Q: What does r²SCAN give for half-Heusler NiTiSb (constrained to the NiMnSb lattice)?
A: The near-Fermi-level density of states (DOS, window half-width ≈ 0.2 eV) is 0.929 states/eV per atom, the average band velocity magnitude at E<sub>F</sub> is 2.746 10⁵ m/s and the largest atomic spin magnetic moment is 0.000 μB.

Q: What does GW (G₀W₀@PBE) give for YScTa<sub>2</sub>O<sub>8</sub> (P2, monoclinic) (+1.5% equibiaxial strain in (001)) (remark: doubtful: the k-points may have missed a band edge, or a crossing of bands)?
A: The calculated E<sub>gap</sub> is 5.92 eV.

Task: estimate the HSE06 result for Sc<sub>2</sub>GeSb<sub>2</sub>Se<sub>7</sub> (P-3m1, trigonal) (+1.5% (0001) biaxial strain, out-of-plane dimension fixed).
Answer: calculated E<sub>gap</sub> 0.79 eV

Q: What does HSEsol give for Pb3ZrTi2O9 (Cmm2) (+2.25% shear strain between [010] and [100])?
A: The calculated E<sub>gap</sub> is 3.48 eV.

When PtFe3 (Pm-3m) is measured, the volume is 14.49 Å³/atom (diffraction).
Q: What does PBE give for L12 PtFe<sub>3</sub> (Pm-3m, cubic)?
A: The volume is 13.1 Å³ per atom.

Q: What does RPBE give for PtCoB2 (I-4m2) (+1.5% biaxial strain in the (001) plane)?
A: The volume is 9.7 Å³ per atom.

Q: What does PBE give for LiCdF<sub>3</sub> (Pm-3m, cubic)?
A: The formation enthalpy is -2.11 eV per atom.

Task: estimate the revPBE result for HfMoCN (R3m, rhombohedral) (remark: doubtful: it includes the strain energy of another functional's geometry).
Answer: formation enthalpy -0.77 eV per atom

Task: estimate the PBE+U result for Co<sub>3</sub>InGaO<sub>6</sub> (Cm, monoclinic).
Answer: net spin moment 0.00 Bohr magnetons per atom

Q: What does CHGNet 0.3.0 (machine-learned potential) give for CdHgZnS<sub>3</sub> (P3m1, trigonal) (sheared by +6.75% between the [1-100] and [11-20] axes)?
A: The strain energy per atom is 3.205 meV atom⁻¹ and the shear stress is 0.684 GPa.

Q: What does PBE+U give for GdNb<sub>6</sub>PbSn<sub>4</sub> (R-3m, rhombohedral)?
A: The net spin moment is 0.58 Bohr magnetons per atom.

Task: estimate the LDA result for Nb3Mo3NiAl (Pmm2).
Answer: near-Fermi-level density of states (DOS, window half-width ≈ 0.2 eV) 1.185 states/eV per atom

Q: What does r²SCAN give for Cd<sub>2</sub>HgTe<sub>3</sub> (P3m1, trigonal)?
A: The incompressibility is 40 GPa.

Task: estimate the PBEsol result for ordered In<sub>0.75</sub>Ga<sub>0.25</sub>N (Pm, monoclinic) (-1% equibiaxial strain in (001)).
Answer: strain energy per atom 2.325 meV atom⁻¹ and average in-plane stress (tensile positive) -2.476 GPa

Q: What does PBEsol give for NiAl<sub>2</sub> (I4/mmm, tetragonal) (-0.5% equibiaxial strain in (001))?
A: The near-Fermi-level density of states (DOS, window half-width ≈ 0.2 eV) is 0.271 states/eV per atom, the average band velocity magnitude at E<sub>F</sub> is 7.798 10⁵ m/s, the strain energy per atom is 0.303 meV atom⁻¹ and the average in-plane stress (tensile positive) is -0.490 GPa.

Q: What does Stillinger-Weber (force field) give for Cd<sub>5</sub>S<sub>2</sub>SeTe<sub>2</sub> (R3m, rhombohedral) (uniaxial strain ε = -1.5% along [0001]) (remark: without LO-TO splitting)?
A: The highest Γ-point phonon frequency is 351 cm⁻¹.